{"compound": "tetragonal Be12Ta", "space_group": "#139", "system": "(101) surface", "method": "r²SCAN", "molecular H2 adsorption energy (DFT, r2SCAN) [eV]": -0.82}
{"compound": "Ni3(AsO4)2", "space_group": "P21/c", "system": "neutral O vacancy, O-rich", "method": "r²SCAN+U", "formation enthalpy [eV]": 2.70}
{"compound": "triclinic La8O26Si5Sr2Zr", "space_group": "#1", "system": "(1-10) surface", "method": "r²SCAN", "E_surf [J m⁻²]": 1.07}
{"compound": "laitakarite (Bi4Se3)", "space_group": "#166", "method": "r²SCAN+rVV10", "calculated density [g/cm³]": 8.30, "decomposition energy (negative if stable) [meV/atom]": 5, "cohesive energy per atom [eV atom⁻¹]": 2.92, "DOS at EF [per eV per atom]": 0.04}
{"compound": "double perovskite La2LiMoO6", "measured": "volume = 12.54 Å³/atom (295 K, diffraction)", "method": "r²SCAN+U", "volume per atom [Å³/atom]": 12.6}
{"compound": "La2Pt2Bi", "space_group": "P4/mbm", "method": "r²SCAN", "remark": "with spin-orbit coupling", "decomposition energy (negative if stable) [meV/atom]": 54}
{"compound": "monoclinic N6Si2Sr5", "space_group": "#15", "method": "the study of doping limits (r²SCAN, against HSE06's band edges)", "n-type pinning energy below the CBM [eV]": -0.50, "p-type dopability limit above the valence band edge [eV]": 0.30}
{"compound": "monoclinic Cu2MgSSe3Si", "space_group": "#8", "system": "P incorporated on the Se sublattice (PSe)", "method": "the study of a defect (r²SCAN, against HSE06's band edges)", "E_f(defect) at EF = (EV + EC)/2 for the most favorable chemical potentials [eV]": 0.78}